{"formula": "monoclinic GaAlO3", "sg": "C2/m", "xc": "PBE", "remark": "doubtful: it includes the strain energy of another functional's geometry", "formation enthalpy [eV atom⁻¹]": -2.33}
{"formula": "monoclinic LiAgTa2Te6", "sg": "C2/m", "case": "(010) face, film 7.3 angstroms in thickness", "xc": "PBE", "remark": "doubtful: it includes the strain energy of another functional's geometry", "specific surface energy [J m-2]": 0.46}
{"formula": "trigonal TiW3C2N2", "sg": "P3m1", "case": "Si on the C site (next to 6 W), 1 out of 8", "xc": "PBEsol", "D(E) averaged from about 0.4 eV below to about 0.4 eV above EF [states/eV per atom]": 0.347}
{"formula": "In5P3Sb2", "sg": "R3m", "xc": "r²SCAN+D4", "formation enthalpy [eV atom⁻¹]": -0.25}
{"formula": "willemite-II Si3N4", "sg": "I-43d", "case": "Al on the Si site, 1 out of 12", "xc": "PBE", "a [Å]": 6.521, "average nearest-neighbor distance at the 4-coordinate dopant site [Å]": 1.869, "volume change per atom [%]": 1.542}
{"formula": "hexagonal Ti2InN", "sg": "P6_3/mmc", "case": "S on the N site, 1 out of 8", "xc": "r²SCAN", "D(E) averaged from about 0.4 eV below to about 0.4 eV above EF [states/eV per atom]": 0.525}
{"formula": "monoclinic Ge5Si", "sg": "Cm", "case": "neutral Ge self-interstitial, 30-atom supercell at +1% equibiaxial strain parallel to (001), Si-rich growth conditions", "xc": "SCAN", "defect formation energy [eV]": 3.82}
{"formula": "hexagonal CoAg", "sg": "P-6m2", "xc": "PBE", "net magnetic moment μ [μ_B/atom]": 0.88}
{"formula": "Zn2AsI", "sg": "P3m1", "case": "(11-20) surface, 6.2 Å film", "xc": "HSE06@PBE", "ionization potential (IP) [eV]": 5.80}
{"formula": "cubic GeNiSi", "sg": "F-43m", "case": "(110) face, film 5.9 angstroms in thickness", "xc": "PBEsol", "remark": "doubtful: it includes the strain energy of another functional's geometry", "specific surface energy [J m-2]": 1.25}
{"formula": "monoclinic ordered GeS0.5Te0.5", "sg": "Pm", "case": "neutral Te monovacancy, +0.8% biaxial strain in the (001) plane of the ordered structure, 32-atom supercell", "xc": "PBE", "mean radial shift ⟨Δr⟩ of the defect's first neighbours (negative if inward) [Å]": -0.105, "max. displacement of host atoms [Å]": 0.567}
{"formula": "trigonal WMo2", "sg": "P-3m1", "case": "(10-10) face, film 3.8 angstroms in thickness", "xc": "PBEsol", "vacuum work function [eV]": 4.17}
{"formula": "Ta3NbC4", "sg": "Cmmm", "case": "P substituting for C (next to 1 Nb and 5 Ta), 1 in 16", "xc": "PBE", "substitution energy E_sub [eV]": 1.78}
{"formula": "Cd2I3Cl", "sg": "R-3m", "case": "neutral Cd interstitial, 24-atom cell", "xc": "RPBE", "calculated maximum bandgap in the neighbourhood of the Fermi energy [eV]": 1.033, "calculated occupied-unoccupied gap [eV]": 0.000}
{"formula": "trigonal ordered Ga0.75Al0.25N", "sg": "P3m1", "case": "(11-20) face, film 6.4 angstroms in thickness", "xc": "PBE", "specific surface energy [J m-2]": 1.74}
{"formula": "MgO", "case": "(110) face, film 7.4 angstroms in thickness", "xc": "HSE06@PBE", "calculated VBM–CBM gap [eV]": 3.53, "observed": "bulk MgO (Fm-3m): band gap = 7.8 eV"}
{"formula": "Cd4Hg2S5Se", "sg": "Cm", "case": "Cl substituting for S (site 1 of 5), 1 in 15", "xc": "optB88-vdW", "remark": "doubtful: it includes the strain energy of another functional's geometry", "substitution energy E_sub [eV]": -0.07}
{"formula": "bcc V", "case": "(110) face, film 4.2 angstroms in thickness", "xc": "r²SCAN", "remark": "doubtful: it includes the strain energy of another functional's geometry", "specific surface energy [J m-2]": 2.69, "observed": "V (bcc, Im-3m): mean surface energy = 2.5 J/m²"}
{"formula": "ScAl2N3", "sg": "P-3m1", "xc": "PBE", "a [Å]": 3.505, "c-axis length [Å]": 12.68}
{"formula": "tetragonal ordered Hf0.8Zr0.2N", "sg": "I4/mmm", "xc": "PBEsol", "formation enthalpy [eV atom⁻¹]": -1.96}
{"formula": "monoclinic WMo5", "sg": "P2/m", "case": "(100) face, film 5.4 angstroms in thickness", "xc": "PBE", "remark": "doubtful: it includes the strain energy of another functional's geometry", "specific surface energy [J m-2]": 3.18}
{"formula": "monoclinic CrF2", "sg": "P2_1/c", "case": "(010) face, film 9.3 angstroms in thickness", "xc": "PBE+U", "net magnetic moment μ [μ_B/atom]": 1.33}
{"formula": "rutile GeO2", "case": "(100) face, film 11.0 angstroms in thickness", "xc": "RPBE", "remark": "doubtful: it includes the strain energy of another functional's geometry", "specific surface energy [J m-2]": 0.43}
{"formula": "tetragonal Ba2S3", "sg": "I4_1md", "xc": "PBE+D3(BJ)", "calculated VBM–CBM gap [eV]": 1.57}